First-principles data

tetragonal Ti4IrAu [No. 123] / PBEsol+DMFT / largest screened d-shell local moment in the paramagnetic phase: 0.103 Bohr magnetons / largest instantaneous d-shell moment m_inst: 1.660 Bohr magnetons / quasiparticle mass renormalization: 1.130
tetragonal Ir2HgGa [No. 131] / DFT (PBEsol) / volume: 15.4 A^3/atom
monoclinic C12Cl8N4O2 [No. 12] / rVV10 (remark: without LO-TO splitting) / highest phonon wavenumber at q = 0 (without LO–TO splitting): 1635 cm⁻¹
MgHfTiO5 [Cmc21] / r2SCAN meta-GGA / hole conductivity effective mass (directional harmonic mean): 1.091 m_0
BaIn2 [Imma] / r2SCAN meta-GGA / formation energy per atom: -0.65 eV atom⁻¹
tetragonal W2FePt9 [No. 123] / DFT (PBEsol) / incompressibility: 284 GPa
Ba2In2O5 [Ima2], -0.5% biaxial strain in the (001) plane / r2SCAN meta-GGA / volume: 17.0 A^3/atom; vs expt.: unstrained Ba2In2O5 (Ima2): volume = 16.97 Å³/atom (diffraction)
monoclinic PuGe2 [No. 15] / DFT-LDA / average DOS within approximately ±0.4 eV of the Fermi level: 2.179 states/eV per atom / largest atomic spin magnetic moment: 4.923 Bohr magnetons
orthorhombic CaAuIn [No. 62], at p = 1 GPa / r2SCAN meta-GGA / average DOS within approximately ±0.4 eV of the Fermi level: 0.415 states/eV per atom
C20H12As4S4 [C2/c] / HSE06+D3(BJ) / volume: 13.3 A^3/atom
α-cristobalite germanium(IV) oxide [No. 92] / HSE06 hybrid DFT / calculated direct gap E_g,dir: 5.551 eV / hole conductivity effective mass (directional harmonic mean): 2.825 m_0; vs expt.: GeO2 (rutile, P42/mnm): band gap = 4.68 eV
chalcopyrite silver aluminum ditelluride, under biaxial strain of -1.5% in the (100) plane / mBJ / effective mass of electrons: 0.18 m_0
rhombohedral Sc4RuNi2Zn [No. 166] / DFT (PBEsol) / elastic stiffness coefficient c44: 53.46 GPa / Poisson's ratio from the Hill-averaged bulk and shear moduli: 0.301 / isotropic aggregate V_P: 5.565 km s⁻¹ / speed of sound (shear waves, polycrystal): 2.969 km s⁻¹ / Debye temperature (elastic): 391.1 K
monoclinic Pb6S5Se [No. 12] / HSE06 hybrid DFT / calculated direct gap E_g,dir: 0.878 eV
hexagonal Ag2Ge3 [No. 194] / DFT (PBEsol) / volume: 19.5 A^3/atom
chalcopyrite BeGeN2 / MS0 / effective mass of electrons: 0.38 m_0
rhombohedral tin sesquiselenide (Sn2Se3) [No. 166] / HSE06 hybrid DFT / average DOS within approximately ±0.2 eV of the Fermi level: 0.120 states/eV per atom
orthorhombic BaCaMg4Bi4 [No. 65] / DFT (PBEsol) / average DOS within approximately ±0.2 eV of the Fermi level: 0.066 states/eV per atom
hexagonal Ti5BSn3 [No. 193] / DFT (PBEsol) / average DOS within approximately ±0.4 eV of the Fermi level: 0.721 states/eV per atom
HfIrFeB2 [I-4m2] / DFT-LDA / formation energy per atom: -0.68 eV atom⁻¹
In2AlP2As [I4/mmm] / r2SCAN meta-GGA / average DOS within approximately ±0.2 eV of the Fermi level: 0.445 states/eV per atom / Hill-averaged shear modulus G_H: 43.28 GPa / VRH Young's modulus: 111.2 GPa / elastic stiffness coefficient c11: 145.8 GPa / elastic stiffness coefficient c12: 66.31 GPa / elastic stiffness coefficient c13: 46.32 GPa
rhombohedral VPt2Al4 [No. 166], uniaxial [1-100] strain of +3%, laterally clamped / PBEsol+DMFT (remark: not the ground state) / largest screened d-shell local moment in the paramagnetic phase: 2.541 Bohr magnetons / largest instantaneous d-shell moment m_inst: 2.939 Bohr magnetons
Al4B2N4AsP [Cm] / r2SCAN+D3(BJ)-ATM / lowest ω_opt(Γ) (< 0 if imaginary): 166.2 cm⁻¹ / mean electronic dielectric constant ε_∞: 6.353 / static refractive index n(0) averaged over directions: 2.521
hexagonal Ba3Mn2O3S4 [No. 173] / HSE06 hybrid DFT / volume: 22.3 A^3/atom